PBE gives orthorhombic GdScSb4 in Amm2, no. 38 a crystal density of 7.265 g/cc, a ⟨d_NN⟩ of 3.131 Å, an a-axis lattice constant of 4.378 Å, a unit cell dimension b of 4.377 Å, a lattice constant c of 16.44 Å and a mean bond length between the Gd site and its 10 nearest neighbours of 3.309 Å.

HSE06@PBE predicts that tetragonal Sr3Hf2ZrO9 in P4/mmm, no. 123 (+1.5% (001) biaxial strain) has a computed smallest valence-to-conduction band gap at the same k-point of 5.599 eV.

PBE gives B2 TiRu (+1% [001] uniaxial strain) an electronic DOS in a window of about ±0.2 eV centered on the Fermi energy of 0.274 states/eV per atom, a Fermi-surface average of v_F of 6.285 10⁵ m/s, a strain energy E_s of 1.284 meV atom⁻¹ and a σ (uniaxial, tension positive) of 3.281 GPa.

PBEsol+SOC gives a 2D sheet of SnSSe a hole effective mass (harmonic mean over directions) of 0.315 mₑ.

LDA gives orthorhombic Zr2SiGe in Pmn2_1, no. 31 (-3% (001) biaxial strain) a V/N of 17 Å^3/atom.

PBEsol predicts that hexagonal MgBi in P-6m2, no. 187 (-2% (0001) biaxial strain) (remark: doubtful) has a strain energy E_s of 3.417 meV atom⁻¹.

MACE-MPA-0 (machine-learned potential) gives rock-salt sodium fluoride in Fm-3m, no. 225 a V/N of 13 Å^3/atom. Experimentally, it has a volume of 12.44 Å³/atom (303 K, diffraction).

PBE predicts that tetragonal Pb2AlNbO6 in P4/mmm, no. 123 (biaxially strained by +2% in the (001) plane, cell otherwise fixed) has a lowest zone-center optical phonon frequency (negative if imaginary) of -188.0 cm^-1.

PBEsol gives monoclinic Li2Ba2Cd3Sn3 in Cm, no. 8 (remark: doubtful: the k-mesh, or the interpolation on it, may be too coarse) a shortest Sn nearest-neighbour distance of 2.689 Å and a maximum distance from Sn to its first-shell neighbors of 3.022 Å.

Stillinger-Weber (force field) gives wurtzite CdTe in P63mc a lowest zone-center optical phonon frequency (negative if imaginary) of 53.41 cm^-1.

PW91 gives orthorhombic FeCoPtNi in Pmmm, no. 47 (+0.8% (001) biaxial strain) a magnetic moment per atom of 1.4 μ_B/atom. In the lab, unstrained Fe0.25Co0.25Ni0.25Pt0.25 (alloy, Fm-3m) shows a saturation moment per atom of 1.456 μB (50 K, isothermal magnetization curve).

PBEsol gives monoclinic Bi4PO4I in C2/m, no. 12 an E_f of -0.9 eV/atom.

LDA gives cubic TaMoW2 in F-43m, no. 216 (lattice fixed to that of TaNbW2) an electronic DOS in a window of about ±0.2 eV centered on the Fermi energy of 0.440 states/eV per atom and a Fermi-surface average of v_F of 7.420 10⁵ m/s.

LAK predicts that orthorhombic HfTi3Si4 in Pmmm, no. 47 has an electronic DOS in a window of about ±0.2 eV centered on the Fermi energy of 0.476 states/eV per atom.

PBE predicts that orthorhombic Ba2ZrTiO6 in Pmm2, no. 25 has an a-axis lattice constant of 4.139 Å, a unit cell dimension b of 8.179 Å, a lattice constant c of 4.215 Å, a crystal density of 5.932 g/cc and a ⟨d_NN⟩ of 2.152 Å.

MACE-MPA-0+D3(BJ) (machine-learned potential) predicts that cubic magnesium telluride (MgTe) in Fm-3m, no. 225 has a bulk modulus B_0 of 47 GPa.

PBE predicts that Ta in Im-3m has an electronic DOS in a window of about ±0.2 eV centered on the Fermi energy of 1.352 states/eV per atom, a Fermi-surface average of v_F of 5.885 10⁵ m/s, a Voigt–Reuss–Hill shear modulus of 65.37 GPa, an E_VRH of 176.5 GPa, an elastic tensor component C11 of 265.6 GPa and an elastic tensor component C12 of 161.9 GPa. Measurements on Ta (Im-3m) find a shear modulus of 69.2 GPa (bcc), a Young's modulus of 185 GPa (bcc, 293 K), a C11 of 261 GPa (bcc) and a C12 of 157 GPa (cubic, single crystal, 298 K, adiabatic).

r2SCANh predicts that cubic Ca3AsBi in Pm-3m, no. 221 has a computed smallest valence-to-conduction band gap at the same k-point of 0.827 eV.

r2SCAN gives rhombohedral Ga4Br7 in R-3m, no. 166 an E_f of -0.9 eV/atom.

PBEsol gives GeSi3O8 in Cmmm (+0.8% biaxial strain in the (001) plane) a hole effective mass (harmonic mean over directions) of 1.294 mₑ, a strain energy E_s of 1.534 meV atom⁻¹ and a direction-averaged in-plane stress σ_ip (positive for tension) of 3.605 GPa.

PBEsol predicts that cubic CdZnGa4O8 in F-43m, no. 216 has a V/N of 11 Å^3/atom.

PBEsol predicts that CaAgGaSb2 in P3m1 (-1% biaxial strain in the (0001) plane) has a lattice strain Δd/d_0 of the (0001) planes of 0.877 %.

RPBE gives open-framework Si (Si24) in Cmcm (remark: doubtful) a Debye temperature from elastic wave velocities of 558.9 K. As measured, Si (Fd-3m) has a Debye temperature of 647 K (calorimetric, low-temperature limit, T to 0 K).

PBEsol predicts that monoclinic Sc5YN6 in C2/m, no. 12 has a crystal density of 4.707 g/cc, a ⟨d_NN⟩ of 2.212 Å, an a-axis lattice constant of 13.99 Å, a unit cell dimension b of 3.208 Å, a lattice constant c of 6.424 Å and a cell angle beta (conventional cell) of 103.3 degrees.

rSCAN gives monoclinic SnHf2SiO8 in Pm, no. 6 (remark: doubtful: it includes the strain energy of another functional's geometry) an E_f of -3.1 eV/atom.

PET-OMAD-S (machine-learned potential) gives tetragonal In3GaSe4 in I-42m, no. 121 (+1.5% [001] uniaxial strain) a V/N of 26 Å^3/atom.

PBE+D3(BJ) predicts that trigonal Ga5Al3S8 in P3m1, no. 156 has an E_f of -0.8 eV/atom.

MACE-MPA-0+D3(BJ) (machine-learned potential) gives InSc3N4 in Pmm2 (+1% biaxial strain in the (001) plane) a V/N of 14 Å^3/atom.

LDA (VWN) predicts that TaWMo2Si8 in Pmmm has an electronic DOS in a window of about ±0.4 eV centered on the Fermi energy of 0.222 states/eV per atom.

r2SCAN gives BaSrHfSnO6 in P4/n a ΔE relative to the I-4 configuration of -2.265 meV atom⁻¹.

rSCAN gives rhombohedral nickel trialuminide (NiAl3) in R-3m, no. 166 (+1.5% (0001) biaxial strain) (remark: doubtful) a Fermi-surface average of v_F of 6.644 10⁵ m/s.

MACE-MPA-0 (machine-learned potential) gives monoclinic Sc5SbSe4Te5 in Cm, no. 8 a Voigt–Reuss–Hill shear modulus of 11.05 GPa and an E_VRH of 27.14 GPa.